Computed values

B3PW91 run on Ba2CoZnO2S2 (#156), cell parameters taken from Sr2CoZnO2S2 finished: magnetic moment per atom = 0.4 μ_B/atom
SCAN0 run on BiSbTe2Se2 (#8), at a pressure of 0.5 GPa (remark: doubtful) finished: calculated energy band gap = 1.2 eV
DFT-PBEsol run on HfFe4Zr (#216), [001] axis strained uniaxially by +1% finished: D(E) averaged from about 0.2 eV below to about 0.2 eV above EF = 0.861 states/eV per atom, spin polarization P close to the Fermi level = -15.78 %, largest atomic spin magnetic moment = 1.706 Bohr magnetons, magnetocrystalline anisotropy K per atom (K > 0 for an easy axis) = 0.007 meV atom⁻¹, uniaxial magnetocrystalline anisotropy constant Ku (positive for easy axis) = 0.081 MJ/m³, mL (most magnetic element) = 0.049 Bohr magnetons
CHGNet 0.3.0+D3(BJ) (machine-learned potential) run on CH7F5N6O2S (#2), at a pressure of 1 GPa (remark: doubtful: it relaxed to a cell whose proportions differ from the given one's by over 8%) finished: atomic volume = 9 Å³/atom; vs lab value: CH7F5N6O2S (P-1) at ambient pressure: volume = 10.11 Å³/atom (293 K, diffraction)
DFT-PBEsol run on FeNO4 (C2) finished: largest atomic spin magnetic moment = 3.840 Bohr magnetons
rev-vdW-DF2 run on Ga7AlTe3Se5 (P3m1) finished: atomic volume = 27 Å³/atom
B1WC run on In3Al3As4Sb2 (#8) finished: calculated Eg^dir = 0.660 eV
revTPSS run on VNbWRu3 (P4mm) finished: D(E) averaged from about 0.2 eV below to about 0.2 eV above EF = 0.936 states/eV per atom